DFT results

* Ba₂LaNbO₆ [C2/m], (010) surface plane, 12.3 Å thick film: PBE valence band maximum below the vacuum level 4.97 eV
* zinc-blende SiGe, (110) surface plane, film thickness: 17.7 Å, termination: H: HSE06@PBE electron affinity (EA) 3.33 eV
* SrMg₂ [P6₃/mmc], neutral oxygen interstitial, 36-atom simulation cell: LDA electronic density of states near the Fermi level (within about 0.4 eV) 0.675 states/eV per atom
* Ba₂ZrSnO₆ [Fm3̄m]: PBE calculated largest spacing between adjacent energy levels near the Fermi level 4.187 eV, calculated energy gap between occupied and unoccupied states 4.187 eV; vs observed: BaZr0.5Sn0.5O3 (alloy, Pm-3m): band gap = 4.2 eV (UV-vis diffuse reflectance at room temperature)
* BiNbO₄ [I4₁/amd]: PBEsol atomic volume 15.5 Å³/atom; vs observed: BiNbO4 (P-1): volume = 13.55 Å³/atom (diffraction)
* Li₂Te, (111)-oriented film, roughly 11 Å in thickness, outermost Li sites occupied by Cu: PBE ⟨dNN⟩ 2.741 Å, height difference Δz between the highest and lowest atoms 7.779 Å, substituent–host nearest-neighbor distance in the film 2.665 Å
* Cu3AsSe4 [I-42m], Ge substituting for As, 1 in 4: PET-MAD-S 1.6 (machine-learned potential) energy of substitution -0.95 eV
* BeCd₄Se₂Te₃ [Cm], (010) surface plane, 4.3 Å thick film: r2SCAN electron affinity (EA) 3.33 eV
* face-centered cubic Rh: rev-vdW-DF2 electronic density of states near the Fermi level (within about 0.2 eV) 1.341 states/eV per atom, mean Fermi velocity ⟨vF⟩ 6.021 10⁵ m/s
* CuPt [P4/mmm], (110) surface plane, 9.8 Å thick film: PET-OMat-S (machine-learned potential) surface energy per unit area 1.75 J m⁻²
* orthorhombic BaH₂: PBEsol atomic volume 17.6 Å³/atom; vs observed: volume = 18.54 Å³/atom (diffraction)
* PtPdSi₂ [P2₁/m], neutral palladium on the silicon site (site 2 of 2), 32-atom supercell, -3% in-plane biaxial strain, (010)-oriented in the ordered crystal's frame: r2SCAN electronic density of states near the Fermi level (within about 0.4 eV) 0.245 states/eV per atom
* PtNiSi [F4̄3m], (110) surface plane, 5.8 Å thick film: LDA WF 5.03 eV
* tetragonal InTe [I4/mcm]: LDA atomic volume 30.1 Å³/atom; vs observed: InTe (Fm-3m): volume = 29.22 Å³/atom (diffraction)
* GeSi₃C₃Sn [P3m1], (112̄0) surface plane, 6.7 Å thick film: PBEsol ⟨dNN⟩ 1.942 Å, vertical distance between the film's topmost and bottommost nuclei 6.657 Å, minimum nearest-neighbour distance 1.787 Å
* LiSr₃CaGaAs₄ [Cm]: PET-OMat-S (machine-learned potential) atomic volume 27.3 Å³/atom